{"compound": "Cs2PoF6", "space_group": "Fm-3m, no. 225", "method": "r²SCAN+rVV10", "theoretical direct gap Eg^dir [eV]": 5.58}
{"compound": "Hf2Sn2Se5S", "space_group": "Pmn21", "method": "HSE06+D3", "theoretical direct gap Eg^dir [eV]": 1.26, "mass density [g/cm^3]": 6.80, "E_compound − E_competing phases [meV/atom]": 30}
{"compound": "Sr(N3)2", "space_group": "P21/m, no. 11", "method": "DFT (r2SCAN)", "theoretical direct gap Eg^dir [eV]": 4.32}
{"compound": "LiBe2BO4", "space_group": "Pmn21, no. 31", "method": "hybrid DFT (HSE06)", "theoretical direct gap Eg^dir [eV]": 9.85}
{"compound": "Li7Ge2O6F3", "space_group": "P-31m, no. 162", "method": "r²SCANh", "theoretical direct gap Eg^dir [eV]": 7.07, "mass density [g/cm^3]": 3.92}
{"compound": "arsenopyrite-type RuSbTe", "method": "hybrid DFT (HSE06)", "theoretical direct gap Eg^dir [eV]": 1.57, "measured": "band gap = 0.5 eV (thermal gap, from data above 500 K, resistivity vs temperature)"}
{"compound": "Rb2BeTiO4", "space_group": "C2221, no. 20", "method": "hybrid DFT (HSE06)", "theoretical direct gap Eg^dir [eV]": 5.68}
{"compound": "CsCl-type KI", "method": "hybrid DFT (HSE06)", "theoretical direct gap Eg^dir [eV]": 4.70, "measured": "KI (rock salt, Fm-3m): band gap = 6.34 eV (mostly low-temperature values)"}
{"compound": "GdBiI6", "space_group": "R3, no. 146", "method": "r²SCAN+rVV10", "theoretical direct gap Eg^dir [eV]": 2.64}
{"compound": "Zn(IO3)2", "space_group": "P21, no. 4", "method": "hybrid DFT (HSE06)", "theoretical direct gap Eg^dir [eV]": 4.73}
{"compound": "Mn2ZnAs2", "space_group": "P42/nmc, no. 137", "method": "hybrid DFT (HSE06)", "theoretical direct gap Eg^dir [eV]": 1.55}
{"compound": "TlCu2O4", "space_group": "C2/c, no. 15", "method": "DFT (r2SCAN)", "theoretical direct gap Eg^dir [eV]": 0.40}
{"compound": "KClO4", "space_group": "P6222, no. 180", "method": "DFT-PBE", "theoretical direct gap Eg^dir [eV]": 5.42, "measured": "KClO4 (Pnma): band gap = 6.0 eV (approximate value)"}
{"compound": "Tl3PS6", "space_group": "P1, no. 1", "method": "hybrid DFT (HSE06)", "theoretical direct gap Eg^dir [eV]": 2.69}
{"compound": "Mg2ZnMoO6", "space_group": "R3, no. 146", "method": "r²SCANh", "theoretical direct gap Eg^dir [eV]": 3.47, "mass density [g/cm^3]": 4.89, "E_compound − E_competing phases [meV/atom]": 75}
{"compound": "spherocobaltite (CoCO3)", "method": "DFT-PBE", "theoretical direct gap Eg^dir [eV]": 0.65}
{"compound": "POF3", "space_group": "R3m, no. 160", "method": "r²SCAN+D4", "theoretical direct gap Eg^dir [eV]": 7.13}
{"compound": "InGeTe3", "space_group": "R-3, no. 148", "method": "hybrid DFT (HSE06)", "theoretical direct gap Eg^dir [eV]": 1.27}
{"compound": "Na2MnVF6", "space_group": "P21/c, no. 14", "method": "DFT-PBE", "theoretical direct gap Eg^dir [eV]": 0.86}
{"compound": "NaNdTe2", "space_group": "I41/amd, no. 141", "method": "hybrid DFT (HSE06)", "remark": "4f levels left out", "theoretical direct gap Eg^dir [eV]": 1.58}
{"compound": "LiYBe2F8", "space_group": "I-4m2, no. 119", "method": "hybrid DFT (HSE06)", "theoretical direct gap Eg^dir [eV]": 10.59, "mass density [g/cm^3]": 3.29, "E_compound − E_competing phases [meV/atom]": 22}
{"compound": "Li3SrMnN3", "space_group": "R-3, no. 148", "method": "hybrid DFT (HSE06)", "theoretical direct gap Eg^dir [eV]": 2.67, "measured": "band gap = 1.11 eV (powder, diffuse reflectance)"}
{"compound": "TiSi2O6", "space_group": "C2, no. 5", "method": "r²SCANh", "theoretical direct gap Eg^dir [eV]": 5.89, "mass density [g/cm^3]": 2.60, "E_compound − E_competing phases [meV/atom]": 54}
{"compound": "RbY2SbS5", "space_group": "Fmmm", "method": "r²SCAN+rVV10", "theoretical direct gap Eg^dir [eV]": 1.86}
{"compound": "N-phase NaNbO3", "method": "r²SCANh", "theoretical direct gap Eg^dir [eV]": 4.19, "mass density [g/cm^3]": 4.58, "E_compound − E_competing phases [meV/atom]": -51, "measured": "NaNbO3 (Pbcm): smallest direct gap = 4.45 eV (295 K, spectroscopic ellipsometry); NaNbO3 (orthorhombic, Pbcm): density = 4.55 g/cm³"}
{"compound": "Ag2S", "space_group": "R-3m, no. 166", "method": "hybrid DFT (HSE06)", "theoretical direct gap Eg^dir [eV]": 2.07, "measured": "Ag2S (P21/c): band gap = 1.14 eV"}
{"compound": "GeSiH2F6", "space_group": "R3m, no. 160", "method": "rev-vdW-DF2", "theoretical direct gap Eg^dir [eV]": 7.00}
{"compound": "CaAgF4", "space_group": "I4/mcm, no. 140", "method": "DFT (r2SCAN)", "theoretical direct gap Eg^dir [eV]": 1.43}
{"compound": "MgCuP", "space_group": "Pnma, no. 62", "method": "hybrid DFT (HSE06)", "theoretical direct gap Eg^dir [eV]": 1.44}
{"compound": "Rb2CuTaSe4", "space_group": "Fddd, no. 70", "method": "DFT-PBE", "theoretical direct gap Eg^dir [eV]": 2.12}
{"compound": "SrI2", "space_group": "Pnma, no. 62", "method": "hybrid DFT (HSE06)", "theoretical direct gap Eg^dir [eV]": 4.67}
{"compound": "BaFe2O4", "space_group": "C2, no. 5", "method": "DFT-PBE", "theoretical direct gap Eg^dir [eV]": 1.69}